DFT results

[r2SCAN+rVV10] ZnAl2SiP4 in Pmn21: mean atomic volume = 20 Å3/atom
[r²SCAN] lithium niobite (LiNbO2): mean atomic volume = 10 Å3/atom [experiment: volume 9.66 Å³/atom (diffraction)]
[r2SCAN+D4] As2SO6 in P2_12_12: mean atomic volume = 14 Å3/atom [experiment: volume 14.31 Å³/atom (diffraction)]
[r²SCAN] Mg3VPt4 in I4/mmm: mean atomic volume = 15 Å3/atom
[PBE] Sr3Al2Si4 in P-3m1: mean atomic volume = 24 Å3/atom
[r²SCAN] Ca2Bi in I4/mmm: mean atomic volume = 33 Å3/atom [experiment: volume 30.71 Å³/atom (diffraction)]
[r²SCAN] RbTlO2 in R-3m: mean atomic volume = 17 Å3/atom
[r2SCAN+U] RbLiO in Cmce: mean atomic volume = 16 Å3/atom [experiment: RbLiO (Pnma): volume 17.11 Å³/atom (diffraction)]
[r²SCAN] Li7Ba2Zn in I4/mmm: mean atomic volume = 29 Å3/atom
[r²SCAN] Ta3Mo2Rh3Si4 in Pm: mean atomic volume = 15 Å3/atom
[r2SCAN+rVV10] NbSeS2 in P-1: mean atomic volume = 21 Å3/atom
[r2SCAN+rVV10] LiSCN in Pnma: mean atomic volume = 15 Å3/atom